Relaxed structures from a DFT study of Rh on Al's site in LaAlO3 (R-3c)

They can include metastable forms and reference structures, such as a clean host or a free molecule. Learned potentials proposed many of the starting structures, and made any amorphous part.

A periodic cell (Al39La40O120Rh, charge +1, atomic moments summing to 1 μB), relaxed in r2SCAN:
200
Lattice="-2.6844 -4.6495 13.1107 8.0532 7.7492 8.7405 -13.4219 1.5498 4.3702" pbc="T T T"
Rh 0 0 0
La -5.379 -0.002 3.287
O -2.87 -0.019 3.307
La -0.003 0.001 3.322
O -1.264 2.174 3.265
O 1.418 2.489 3.301
Al -2.69 1.548 4.374
Al -8.05 1.552 4.369
La -2.688 -1.552 5.471
O -6.797 0.638 5.47
O -1.422 0.638 5.465
O -9.489 0.913 5.453
O -4.112 0.928 5.472
O 1.261 0.911 5.462
O -7.9 3.101 5.466
La -5.37 3.102 5.466
O -2.52 3.103 5.454
La -0.004 3.101 5.471
O 2.85 3.096 5.469
Al -10.708 -0.017 6.581
Al -5.368 0.003 6.557
Al 0 0 6.562
Al -2.684 4.649 6.556
Al 2.677 4.643 6.553
O -3.938 -0.632 7.639
O -10.907 1.554 7.637
La -2.686 1.552 7.644
O -9.322 3.74 7.64
O -3.949 3.731 7.637
O 1.415 3.738 7.643
La 5.311 6.177 7.633
O -6.623 -0.919 7.651
O -1.26 -0.914 7.653
O -9.298 -0.624 7.652
O -5.533 1.549 7.654
O -0.158 1.549 7.651
La -8.042 1.554 7.655
O -6.634 4.013 7.653
O -1.267 4.01 7.651
O 4.099 4.007 7.652
Al -8.053 -1.55 8.741
Al -2.686 -1.548 8.74
Al -10.74 3.103 8.743
Al -5.365 3.099 8.739
Al 0 3.1 8.739
O -1.428 -2.466 9.843
O -4.128 -2.176 9.813
O -13.267 0.003 9.83
La -10.738 0 9.842
O -7.887 -0.002 9.837
La -5.372 0.007 9.825
O -2.527 -0.002 9.84
La 0.004 0.015 9.827
O -9.473 2.184 9.825
O -4.101 2.186 9.827
O 1.269 2.193 9.83
O -6.787 2.465 9.84
O -1.416 2.46 9.835
La -8.058 4.642 9.829
O -5.188 4.642 9.826
La -2.673 4.643 9.823
O 0.156 4.649 9.831
La 2.674 4.639 9.835
O -1.422 6.841 9.839
O 3.934 6.827 9.844
O 1.259 7.11 9.827
O 6.56 7.19 9.895
Al -5.398 -3.083 10.901
Al -8.055 1.549 10.927
Al 2.685 1.55 10.926
Al -2.684 1.56 10.922
Al -5.368 6.165 10.9
Al 0.008 6.195 10.921
Al 5.338 6.18 10.952
O -3.923 -3.638 11.972
O -10.898 -1.555 12.025
O -0.171 -1.564 12.032
La -8.064 -1.543 12.015
O -5.542 -1.542 12.007
La -2.674 -1.487 12.002
O -9.319 0.633 12.013
O -3.952 0.648 12.017
O 1.414 0.629 12.006
O -11.998 0.912 12.014
O -6.635 0.918 12.027
O -1.27 0.909 12.022
La -10.738 3.1 12.018
O -8.225 3.094 12.023
La -5.369 3.088 12.014
O -2.845 3.107 12.012
La -0.001 3.1 12.02
O 2.517 3.09 12.026
O -6.634 5.264 12
O -1.266 5.294 12.016
O 4.105 5.26 12.018
O -3.956 5.575 12.031
O 1.422 5.555 12.015
O -5.631 7.717 11.97
La -2.635 7.71 12
O -0.147 7.748 12.018
Al -10.737 0.005 13.11
Al -5.372 0.001 13.111
Al 0.002 0.005 13.113
Al -8.055 4.645 13.109
Al -2.681 4.648 13.111
Al 2.684 4.644 13.111
O -7.905 -3.099 14.204
La -5.418 -3.062 14.223
O -9.475 -0.906 14.206
O -4.097 -0.925 14.191
O -12.158 -0.612 14.203
O -6.787 -0.645 14.206
O -1.419 -0.614 14.221
La -8.054 1.55 14.201
O -5.208 1.542 14.21
La 2.685 1.549 14.202
O -10.571 1.559 14.195
La -2.685 1.563 14.209
O 0.172 1.556 14.199
O -6.784 3.74 14.2
O -1.417 3.732 14.195
O 3.945 3.737 14.208
O -9.467 4.02 14.216
O -4.101 4.001 14.205
O 1.266 4.017 14.208
La -5.38 6.136 14.218
O -7.881 6.213 14.19
O -2.511 6.192 14.215
La 0.011 6.192 14.208
O 2.845 6.204 14.197
O -4.129 8.288 14.25
O -2.422 -3.067 14.252
Al -13.391 -1.531 15.269
Al -8.061 -1.546 15.3
Al -2.685 -1.515 15.322
Al -5.369 3.089 15.3
Al 0.002 3.101 15.295
O -14.612 -2.541 16.327
O -9.312 -2.461 16.395
O -11.986 -2.178 16.377
O -6.631 -2.192 16.382
La -10.728 0.01 16.386
O -8.209 0 16.391
La -5.378 0.004 16.398
O -2.865 0.007 16.396
La 0.004 0.009 16.392
O -6.636 2.189 16.387
O -1.266 2.185 16.383
O -9.321 2.456 16.392
O -3.952 2.464 16.396
O 1.42 2.466 16.396
La -8.056 4.634 16.395
La -2.681 4.642 16.397
O 5.214 4.646 16.391
O -5.526 4.651 16.382
O -0.166 4.652 16.384
La 2.685 4.65 16.38
O -3.926 6.826 16.408
O -6.625 7.115 16.378
Al -8.053 1.549 17.482
Al 2.687 1.547 17.479
Al -2.688 1.55 17.483
Al -5.367 6.197 17.482
La -13.365 -1.528 18.589
O -12.152 0.642 18.57
O -6.786 0.64 18.571
O -1.419 0.636 18.568
O -9.468 0.911 18.578
O -4.104 0.919 18.585
O 1.268 0.91 18.581
O -7.894 3.1 18.572
La -5.367 3.096 18.578
O -2.52 3.101 18.568
La -0.011 3.096 18.567
O 2.854 3.096 18.584
O -4.115 5.282 18.583
O 1.245 5.274 18.57
O -6.793 5.563 18.569
O -1.43 5.569 18.57
Al -10.73 0.007 19.669
Al -8.053 4.649 19.66
Al -2.685 4.647 19.665
La -5.366 6.201 20.749
La -8.05 1.549 20.752
O -5.533 1.546 20.767
La -2.682 1.547 20.757
O -0.153 1.549 20.755
O -10.904 1.554 20.752
O -9.314 3.738 20.759
O -3.941 3.721 20.75
O 1.436 3.736 20.769
O -6.632 4.011 20.757
O -1.256 4.011 20.752
Al -5.363 3.102 21.849
Al -0.002 3.097 21.852
O -9.472 2.161 22.92
La -8.05 4.649 22.9
La -2.673 4.649 22.935
O -5.183 4.668 22.915
O -6.788 2.475 22.957

A periodic cell (Al39La40O120Rh, charge +3, atomic moments summing to 1 μB), relaxed in r2SCAN:
200
Lattice="-2.6844 -4.6495 13.1107 8.0532 7.7492 8.7405 -13.4219 1.5498 4.3702" pbc="T T T"
Rh 0 0 0
O 1.425 2.393 3.209
O -2.813 -0.05 3.346
O -1.251 2.154 3.254
La -0.011 -0.001 3.361
Al -2.689 1.549 4.374
Al -8.055 1.554 4.367
O -9.515 0.924 5.44
O -2.554 3.139 5.401
O 2.781 3.141 5.4
La -2.697 -1.549 5.474
O -6.817 0.696 5.526
O -1.432 0.69 5.514
O -4.122 0.938 5.465
O 1.247 0.92 5.453
La -5.371 3.103 5.464
La -0.003 3.112 5.477
Al 2.673 4.644 6.55
Al -10.7 -0.021 6.586
Al -5.369 0 6.556
Al -0.001 0.001 6.569
Al -2.684 4.649 6.555
O -9.282 -0.708 7.575
O -3.928 -0.694 7.586
La -2.688 1.544 7.64
O -9.314 3.73 7.644
O -3.94 3.713 7.633
O 1.424 3.73 7.645
O -6.625 3.939 7.591
O 4.11 3.938 7.589
O -1.258 3.956 7.602
La 5.297 6.156 7.633
O -6.611 -0.935 7.655
O -1.248 -0.926 7.664
O -10.841 1.505 7.698
La -8.04 1.545 7.656
O -5.482 1.504 7.71
O -0.11 1.518 7.695
O 2.594 6.161 7.698
Al -8.053 -1.549 8.74
Al -2.686 -1.548 8.739
Al -10.74 3.101 8.74
Al -5.365 3.097 8.734
Al 0.001 3.1 8.74
O -4.133 -2.168 9.818
O -13.319 0.037 9.784
La -10.729 0.005 9.845
O -7.95 0.047 9.769
La -5.381 0.013 9.822
O -2.584 0.031 9.793
La 0.006 0.023 9.827
O -6.792 2.479 9.84
O -1.423 2.465 9.83
La -8.06 4.64 9.83
La -2.68 4.638 9.817
La 2.672 4.641 9.841
O -5.249 4.686 9.754
O 0.108 4.68 9.787
O 1.251 7.119 9.82
O 6.538 7.21 9.85
O -1.448 -2.417 9.912
O 1.259 2.247 9.879
O -9.485 2.262 9.891
O -4.11 2.252 9.883
O -1.433 6.892 9.888
O 3.922 6.884 9.905
Al -5.406 -3.078 10.895
Al -8.053 1.55 10.925
Al -2.684 1.564 10.921
Al 2.684 1.55 10.925
Al -5.369 6.153 10.893
Al 0.013 6.193 10.918
Al 5.333 6.177 10.954
O -3.88 -3.776 11.877
La -13.406 -1.55 12.01
La -8.063 -1.541 12.013
La -2.672 -1.465 11.989
O -9.308 0.62 12.012
O -3.945 0.645 12.021
O 1.42 0.616 12.007
O -6.623 0.833 11.958
O -1.265 0.837 11.963
O -11.983 0.861 11.958
La -10.728 3.097 12.021
La -5.37 3.077 12.014
La 0 3.096 12.022
O 4.116 5.246 12.026
O -6.624 5.251 11.999
O -1.258 5.292 12.022
O -3.949 5.505 11.962
O 1.434 5.501 11.963
La -2.61 7.689 11.982
La 2.673 7.747 12.028
O -10.846 -1.59 12.077
O -5.451 -1.602 12.078
O -0.126 -1.605 12.088
O -8.163 3.049 12.084
O -2.783 3.069 12.068
O 2.561 3.054 12.078
O -5.556 7.659 12.107
O -0.101 7.714 12.064
Al -10.735 0.008 13.109
Al -5.368 0.001 13.112
Al -0.001 0.008 13.113
Al -8.052 4.642 13.109
Al -2.684 4.649 13.109
Al 2.682 4.643 13.112
O -2.499 -3.008 14.115
O -10.614 1.596 14.144
O 0.11 1.6 14.138
O 2.794 6.24 14.144
O -7.928 6.255 14.133
O -2.602 6.252 14.144
La -10.726 -3.096 14.192
O -7.953 -3.064 14.157
La -5.444 -3.039 14.242
O -12.169 -0.596 14.196
O -6.794 -0.642 14.199
O -1.429 -0.601 14.222
La -8.053 1.554 14.2
O -5.27 1.58 14.154
La -2.683 1.573 14.21
La 2.675 1.553 14.201
O -9.474 4.034 14.214
O -4.107 4.005 14.201
O 1.255 4.031 14.209
La -5.384 6.112 14.231
La 0.013 6.193 14.207
O -9.487 -0.85 14.258
O -4.105 -0.855 14.259
O -6.788 3.813 14.259
O -1.429 3.818 14.263
O 3.931 3.79 14.263
O -4.174 8.425 14.344
Al -13.386 -1.527 15.267
Al -8.066 -1.543 15.302
Al -2.684 -1.503 15.329
Al -5.369 3.085 15.3
Al 0 3.101 15.296
O -11.976 -2.234 16.317
O -6.621 -2.242 16.334
O -9.313 2.403 16.343
O -3.944 2.399 16.34
O 1.431 2.388 16.331
O -6.606 7.067 16.31
O -14.592 -2.561 16.372
O -9.304 -2.468 16.402
La -10.727 0.011 16.379
O -8.162 -0.031 16.435
La -5.372 0.011 16.405
La 0.007 0.011 16.393
O -6.63 2.184 16.391
O -1.26 2.172 16.382
La -8.06 4.627 16.393
O -5.469 4.619 16.428
La -2.672 4.637 16.399
La 2.676 4.644 16.374
O 5.265 4.613 16.437
O -3.921 6.818 16.402
O -2.804 -0.037 16.468
O -0.103 4.604 16.452
Al -8.054 1.55 17.481
Al 2.687 1.549 17.481
Al -2.688 1.553 17.488
Al -5.366 6.197 17.482
O -10.648 -1.511 18.523
O -7.944 3.132 18.526
O -2.571 3.146 18.512
O 2.788 3.145 18.523
La -13.352 -1.507 18.589
O -12.163 0.711 18.632
O -6.795 0.694 18.619
O -1.428 0.711 18.631
O -9.478 0.919 18.576
O -4.114 0.937 18.589
O 1.261 0.92 18.578
La -5.367 3.108 18.581
La -0.013 3.105 18.566
O -4.125 5.344 18.635
O 1.23 5.358 18.645
O -6.805 5.576 18.558
O -1.441 5.585 18.566
Al -10.727 0.006 19.672
Al -8.052 4.649 19.652
Al -2.683 4.651 19.665
La -8.051 1.537 20.744
O -6.621 3.959 20.708
O -1.236 3.955 20.694
O -10.834 1.508 20.823
O -5.499 1.511 20.82
La -2.683 1.547 20.757
O -9.3 3.731 20.769
O -3.931 3.713 20.756
O 1.461 3.726 20.78
Al -5.364 3.101 21.848
Al 0.001 3.097 21.854
La -8.042 4.651 22.861
O -5.24 4.7 22.876
O -9.479 2.257 23.013
O -6.803 2.496 22.968

A periodic cell (Al15La16O48Rh, charge +4), relaxed in HSE06:
80
Lattice="-5.3688 3.0997 8.7405 -5.3688 -3.0997 -8.7405 0 -6.1993 8.7405" pbc="T T T"
La -5.37 -3.096 -5.356
Al -5.368 -6.199 -4.359
Al -8.052 -1.551 -4.363
Al -2.683 -1.549 -4.36
O -5.24 -4.637 -3.282
O -6.768 -2.418 -3.265
O -4.086 -2.205 -3.257
Al -5.367 -3.101 -2.179
La -5.36 -6.07 -1.114
O -6.67 -3.966 -1.102
O -3.979 -3.801 -1.093
La -7.948 -1.617 -1.112
O -5.465 -1.565 -1.068
La -2.807 -1.6 -1.117
Al -8.054 -4.65 0.01
Al -2.683 -4.649 0.011
Al -5.371 0.002 0.01
Rh -0.002 -0.002 0.007
O -2.516 -3.034 1.046
O -5.09 -7.766 1.075
O -6.744 -5.575 1.066
O -4.081 -5.275 1.142
O -7.903 -3.101 1.112
La -5.368 -3.101 1.131
O -9.533 -0.978 1.092
O -4.096 -0.873 1.125
O -6.818 -0.656 1.08
O -1.416 -0.526 1.137
Al -5.368 -6.148 2.232
Al -8.004 -1.577 2.234
Al -2.732 -1.575 2.236
O -6.633 -7.15 3.223
O -1.255 -2.193 3.246
O -3.965 -6.837 3.308
O -5.562 -4.655 3.308
La -2.692 -4.651 3.3
La -8.047 -4.639 3.297
O -9.307 -2.459 3.299
O -3.955 -2.504 3.269
O -6.614 -2.182 3.292
O -8.227 0 3.26
La -5.356 -0.007 3.299
O -2.845 -0.036 3.333
Al -5.369 -3.099 4.379
O -7.889 -6.164 5.426
O -5.179 -1.544 5.449
La -5.382 -6.19 5.458
O -2.504 -6.197 5.507
O -9.484 -4.007 5.522
O -4.12 -4.015 5.464
O -6.784 -3.694 5.489
O -1.424 -3.743 5.473
La -2.689 -1.557 5.462
La -8.044 -1.547 5.462
O -6.77 0.641 5.457
O -4.096 0.945 5.532
Al -8.003 -4.622 6.526
Al -2.737 -4.62 6.528
Al -5.364 -0.052 6.526
O -9.324 -5.672 7.619
O -6.643 -5.325 7.632
La -5.37 -3.097 7.629
O -2.836 -3.1 7.65
O -6.65 -0.921 7.624
O -3.926 -5.547 7.673
O -1.221 -5.231 7.686
O -8.217 -3.162 7.717
O -3.987 -0.628 7.69
O -5.616 1.566 7.669
O -5.275 -4.635 9.83
La -7.928 -4.595 9.88
La -2.79 -4.576 9.872
O -6.756 -2.394 9.856
O -4.066 -2.234 9.864
La -5.385 -0.127 9.879
Al -5.368 -3.098 10.94
O -6.648 -3.99 12.023
O -3.967 -3.781 12.024
O -5.494 -1.56 12.045
La -5.364 -3.105 14.11

A periodic cell (Al15La16O48Rh, charge +3, net moment 1 μB), relaxed in HSE06:
80
Lattice="-5.3688 3.0997 8.7405 -5.3688 -3.0997 -8.7405 0 -6.1993 8.7405" pbc="T T T"
La -5.385 -3.091 -5.348
Al -5.368 -6.196 -4.369
O -5.326 -4.586 -3.355
O -4.101 -2.185 -3.274
O -6.769 -2.32 -3.197
Al -5.363 -3.095 -2.183
O -3.947 -3.884 -1.194
La -5.364 -6.088 -1.15
O -6.642 -3.979 -1.089
La -7.958 -1.622 -1.127
La -2.762 -1.591 -1.125
O -5.39 -1.622 -0.989
Rh -5.368 -9.296 0.001
Al -8.052 -4.646 0.001
Al -2.683 -4.647 0.001
O -5.308 -7.623 0.891
O -8.067 -2.996 0.977
O -2.607 -2.981 0.961
O -4.106 -5.249 1.119
La -5.364 -3.095 1.105
O -6.842 -0.618 1.069
O -1.469 -0.513 1.089
O -6.783 -5.39 1.211
O -4.133 -0.779 1.223
O -9.551 -0.733 1.262
Al -5.369 -6.146 2.224
Al -8.006 -1.574 2.222
Al -2.725 -1.571 2.223
O -3.953 -7.005 3.145
O -6.595 -2.345 3.141
O -1.23 -2.286 3.146
O -6.632 -7.148 3.224
La -2.69 -4.659 3.285
La -8.029 -4.637 3.289
O -9.291 -2.468 3.295
O -3.925 -2.518 3.284
La -5.365 -0.009 3.273
O -5.413 -4.742 3.433
O -8.075 -0.088 3.392
O -2.752 -0.088 3.402
Al -8.052 -7.746 4.372
Al -2.683 -7.746 4.371
Al -5.368 -3.096 4.372
O -7.984 -6.105 5.341
O -5.321 -1.452 5.311
O -2.662 -6.106 5.351
O -1.445 -3.724 5.448
La -5.372 -6.186 5.471
O -6.81 -3.676 5.459
La -2.706 -1.555 5.454
La -8.043 -1.536 5.457
O -4.103 0.956 5.519
O -9.505 -3.907 5.597
O -4.14 -3.849 5.602
O -6.782 0.812 5.599
Al -8.01 -4.622 6.521
Al -2.729 -4.62 6.521
Al -5.366 -0.047 6.519
O -1.184 -5.46 7.481
O -6.602 -5.414 7.52
O -3.953 -0.803 7.532
La -5.373 -3.098 7.637
O -6.63 -0.943 7.624
O -9.266 -5.681 7.654
O -3.893 -5.574 7.675
O -8.129 -3.212 7.782
O -2.669 -3.197 7.766
O -5.426 1.43 7.852
Al -5.368 -6.196 8.742
O -5.344 -4.572 9.732
O -4.093 -2.216 9.832
La -7.973 -4.601 9.869
La -2.774 -4.573 9.871
O -6.787 -2.31 9.937
La -5.372 -0.107 9.894
Al -5.372 -3.098 10.927
O -3.966 -3.874 11.94
O -6.634 -4.009 12.017
O -5.408 -1.607 12.099
La -5.352 -3.101 14.09

A periodic cell (Al15La16O48Rh, charge +2, net moment 2 μB), relaxed in HSE06:
80
Lattice="-5.3688 3.0997 8.7405 -5.3688 -3.0997 -8.7405 0 -6.1993 8.7405" pbc="T T T"
La -5.363 -3.09 -5.399
Al -2.685 -1.55 -4.369
O -5.214 -4.642 -3.286
O -6.777 -2.445 -3.282
O -4.093 -2.191 -3.262
Al -5.37 -3.101 -2.189
La -5.363 -6.105 -1.111
O -6.661 -3.989 -1.113
O -3.969 -3.77 -1.093
La -7.98 -1.614 -1.104
O -5.503 -1.56 -1.085
La -2.773 -1.583 -1.125
Al -2.685 -4.649 0.001
Al -5.37 0 0.001
Rh 0 0 0.001
O -2.491 -3.046 1.045
O -5.083 -7.748 1.12
O -6.766 -5.588 1.056
O -4.091 -5.251 1.134
O -7.863 -3.113 1.111
La -5.37 -3.102 1.116
O -9.506 -1.03 1.079
O -4.103 -0.906 1.106
O -6.809 -0.635 1.084
O -1.424 -0.53 1.116
Al -5.37 -6.16 2.213
Al -8.02 -1.569 2.212
Al -2.721 -1.574 2.217
O -6.64 -7.139 3.234
O -1.246 -2.171 3.243
O -3.961 -6.809 3.316
La -2.687 -4.657 3.291
La -8.057 -4.643 3.285
O -5.583 -4.647 3.291
O -9.297 -2.48 3.29
O -3.944 -2.511 3.263
O -6.611 -2.159 3.291
O -8.246 0.004 3.256
La -5.362 0 3.288
O -2.863 -0.025 3.302
Al -5.369 -3.1 4.372
Al -0.001 -3.1 4.371
Al -2.685 1.55 4.371
O -7.877 -6.174 5.44
O -6.779 0.61 5.427
La -5.377 -6.199 5.454
O -2.494 -6.204 5.487
O -9.493 -4.029 5.498
O -4.128 -4.042 5.452
O -6.796 -3.689 5.478
O -1.442 -3.72 5.452
O -5.157 -1.552 5.452
La -2.683 -1.556 5.456
La -8.052 -1.543 5.45
O -4.1 0.941 5.508
Al -8.019 -4.626 6.526
Al -2.718 -4.631 6.53
Al -5.369 -0.038 6.53
O -9.315 -5.67 7.626
O -6.636 -5.295 7.635
La -5.369 -3.099 7.626
O -2.876 -3.087 7.632
O -6.648 -0.948 7.608
O -5.656 1.548 7.623
O -3.93 -5.565 7.658
O -1.233 -5.17 7.665
O -8.247 -3.153 7.697
O -3.974 -0.612 7.687
Al -2.685 -1.55 8.742
O -5.235 -4.64 9.826
La -2.759 -4.586 9.848
O -6.77 -2.43 9.835
La -7.965 -4.617 9.867
O -4.079 -2.212 9.856
La -5.376 -0.096 9.854
Al -5.37 -3.099 10.931
O -6.646 -4.009 12.005
O -3.963 -3.754 12.025
O -5.525 -1.558 12.028
La -5.378 -3.109 14.142

A periodic cell (Al15La16O48Rh, charge +1, net moment 1 μB), relaxed in HSE06 with forces of up to 0.13 eV/Å left:
80
Lattice="-5.3688 3.0997 8.7405 -5.3688 -3.0997 -8.7405 0 -6.1993 8.7405" pbc="T T T"
La -5.371 -3.087 -5.441
Al -2.685 -1.55 -4.369
O -5.208 -4.641 -3.286
O -6.78 -2.451 -3.278
O -4.098 -2.183 -3.264
Al -5.367 -3.101 -2.187
La -5.36 -6.129 -1.094
O -6.647 -4.007 -1.109
O -3.959 -3.759 -1.095
La -8.003 -1.601 -1.105
O -5.522 -1.558 -1.087
La -2.745 -1.575 -1.104
Al -2.685 -4.65 0.001
Al -5.37 -0.001 0.001
Rh 0 0 0.003
O -2.486 -3.059 1.049
O -5.07 -7.701 1.132
O -6.777 -5.582 1.068
O -4.097 -5.225 1.139
O -7.864 -3.107 1.105
La -5.371 -3.093 1.107
O -9.512 -1.02 1.103
O -4.13 -0.918 1.119
O -6.823 -0.619 1.078
O -1.479 -0.519 1.15
Al -5.368 -6.167 2.208
Al -8.028 -1.564 2.207
Al -2.709 -1.564 2.204
O -6.639 -7.143 3.247
O -1.24 -2.171 3.248
O -3.954 -6.794 3.324
La -2.679 -4.655 3.29
La -8.059 -4.648 3.287
O -5.588 -4.648 3.293
O -9.289 -2.489 3.294
O -3.932 -2.521 3.267
O -6.606 -2.151 3.283
O -8.255 0.007 3.255
La -5.365 0.003 3.286
O -2.879 -0.028 3.319
Al -5.37 -3.1 4.371
Al -0.001 -3.099 4.371
Al -2.686 1.55 4.372
O -7.858 -6.171 5.424
O -1.449 -3.713 5.448
O -6.786 0.594 5.418
La -5.371 -6.203 5.458
O -2.482 -6.207 5.487
O -9.499 -4.03 5.494
O -4.134 -4.047 5.46
O -6.806 -3.68 5.477
O -5.15 -1.553 5.45
La -2.677 -1.551 5.456
La -8.061 -1.546 5.453
O -4.099 0.942 5.496
Al -8.031 -4.636 6.539
Al -2.711 -4.636 6.535
Al -5.371 -0.032 6.534
O -9.261 -5.681 7.591
O -6.61 -5.281 7.624
O -1.226 -5.182 7.638
La -5.371 -3.103 7.637
O -2.878 -3.094 7.637
O -6.643 -0.973 7.603
O -5.67 1.502 7.609
O -3.916 -5.578 7.665
O -8.255 -3.141 7.694
O -3.962 -0.618 7.674
Al -2.685 -1.55 8.741
La -7.999 -4.625 9.846
O -5.219 -4.642 9.829
La -2.735 -4.599 9.847
O -6.781 -2.442 9.839
La -5.381 -0.07 9.836
O -4.092 -2.192 9.852
Al -5.372 -3.099 10.93
O -6.642 -4.018 12.005
O -3.957 -3.749 12.019
O -5.53 -1.558 12.028
La -5.365 -3.116 14.179

A periodic cell (Al15La16O48Rh), relaxed in HSE06:
80
Lattice="-5.3688 3.0997 8.7405 -5.3688 -3.0997 -8.7405 0 -6.1993 8.7405" pbc="T T T"
La -5.372 -3.098 -5.482
Al -2.685 -1.55 -4.369
O -5.2 -4.642 -3.286
O -6.788 -2.459 -3.278
O -4.102 -2.175 -3.265
Al -5.369 -3.099 -2.19
La -5.366 -6.167 -1.089
O -6.635 -4.024 -1.106
O -3.95 -3.739 -1.094
La -8.029 -1.575 -1.087
O -5.537 -1.557 -1.087
La -2.717 -1.56 -1.088
Al -2.685 -4.65 0.001
Al -5.37 0 0.001
Rh -0.001 0 0.001
O -5.075 -7.677 1.13
O -6.786 -5.594 1.065
O -4.103 -5.217 1.136
O -7.839 -3.121 1.115
La -5.37 -3.098 1.102
O -2.482 -3.071 1.055
O -9.484 -1.055 1.142
O -4.153 -0.937 1.123
O -6.821 -0.609 1.076
O -1.54 -0.541 1.154
Al -5.368 -6.171 2.205
Al -8.031 -1.566 2.206
Al -2.709 -1.562 2.204
O -6.634 -7.158 3.243
O -3.948 -6.787 3.323
La -8.068 -4.661 3.283
La -2.671 -4.661 3.284
O -5.6 -4.65 3.29
O -9.273 -2.506 3.314
O -3.924 -2.533 3.271
O -1.233 -2.17 3.25
O -6.597 -2.14 3.282
O -8.256 0.007 3.263
La -5.369 0.015 3.282
O -2.9 -0.033 3.332
Al -5.37 -3.1 4.371
Al -0.001 -3.1 4.371
Al -2.685 1.549 4.371
O -7.84 -6.167 5.411
O -1.466 -3.694 5.428
O -6.791 0.587 5.42
La -5.37 -6.215 5.46
O -2.483 -6.207 5.48
O -4.142 -4.06 5.46
O -9.507 -4.031 5.492
O -6.815 -3.667 5.471
O -5.139 -1.55 5.452
La -8.068 -1.539 5.458
La -2.671 -1.539 5.46
O -4.106 0.958 5.499
Al -8.03 -4.638 6.538
Al -2.708 -4.634 6.537
Al -5.371 -0.029 6.537
O -9.2 -5.659 7.589
O -6.586 -5.262 7.619
O -1.255 -5.145 7.601
La -5.369 -3.102 7.639
O -2.901 -3.079 7.628
O -6.636 -0.983 7.607
O -5.664 1.477 7.612
O -3.918 -5.59 7.666
O -8.257 -3.129 7.687
O -3.953 -0.606 7.678
Al -2.685 -1.55 8.741
La -8.022 -4.641 9.831
O -5.202 -4.643 9.829
La -2.71 -4.624 9.83
O -6.789 -2.461 9.836
O -4.104 -2.176 9.849
La -5.373 -0.031 9.832
Al -5.37 -3.101 10.932
O -6.637 -4.025 12.007
O -3.952 -3.741 12.021
O -5.539 -1.558 12.028
La -5.367 -3.103 14.224

A periodic cell (Al15La16O48Rh, charge -1, net moment 1 μB), relaxed in HSE06:
80
Lattice="-5.3688 3.0997 8.7405 -5.3688 -3.0997 -8.7405 0 -6.1993 8.7405" pbc="T T T"
La -5.394 -3.075 -5.533
O -5.188 -4.657 -3.279
O -6.733 -2.46 -3.345
O -4.045 -2.204 -3.214
Al -5.367 -3.109 -2.195
O -6.684 -4.014 -1.158
La -5.385 -6.206 -1.065
La -8.065 -1.574 -1.083
O -5.573 -1.56 -1.101
La -2.697 -1.56 -1.084
O -3.997 -3.749 -1.044
Al -5.37 -0.008 -0.003
O -6.744 -5.59 1.004
O -2.418 -3.057 1.021
O -9.39 -1.112 1.049
O -7.798 -3.152 1.135
La -5.365 -3.1 1.088
O -4.111 -0.943 1.064
O -6.765 -0.634 1.121
O -4.979 -7.553 1.232
O -4.041 -5.145 1.228
O -1.506 -0.545 1.251
Al -5.357 -6.126 2.237
Al -8.033 -1.574 2.2
Al -2.708 -1.569 2.2
O -6.696 -7.143 3.193
O -3.97 -2.543 3.199
O -8.328 0.035 3.208
La -8.101 -4.668 3.282
La -2.653 -4.654 3.288
O -5.672 -4.627 3.288
O -9.319 -2.496 3.269
O -1.28 -2.186 3.304
O -6.647 -2.121 3.345
La -5.375 0.016 3.257
O -2.94 -0.042 3.338
O -3.991 -6.721 3.46
Al -5.37 -3.107 4.367
Al -8.055 1.542 4.366
Al -2.687 1.542 4.366
O -6.749 0.506 5.272
O -7.803 -6.172 5.393
O -4.093 -4.094 5.387
O -9.458 -4.029 5.43
La -8.088 -1.559 5.443
O -5.07 -1.586 5.445
La -2.642 -1.546 5.448
La -5.368 -6.23 5.476
O -2.414 -6.249 5.523
O -6.772 -3.671 5.533
O -1.423 -3.718 5.464
O -4.047 0.928 5.54
Al -8.031 -4.647 6.533
Al -2.708 -4.64 6.533
Al -5.385 -0.088 6.497
O -9.234 -5.669 7.482
O -6.702 -1.07 7.505
O -5.763 1.341 7.499
O -3.976 -5.582 7.611
La -5.375 -3.117 7.643
O -2.942 -3.061 7.598
O -6.629 -5.272 7.67
O -1.35 -5.102 7.683
O -8.322 -3.157 7.711
O -3.997 -0.624 7.729
Al -8.056 -1.557 8.737
Al -2.686 -1.557 8.737
Rh -5.37 3.093 8.738
La -8.043 -4.654 9.817
O -5.167 -4.655 9.833
La -2.675 -4.641 9.814
O -6.745 -2.464 9.775
La -5.356 -0.006 9.796
O -4.058 -2.2 9.89
Al -5.375 -3.106 10.927
O -6.696 -4.009 11.947
O -5.554 -1.557 12.01
O -4.009 -3.754 12.077
Al -5.37 -0.008 13.107
La -5.348 -3.138 14.265
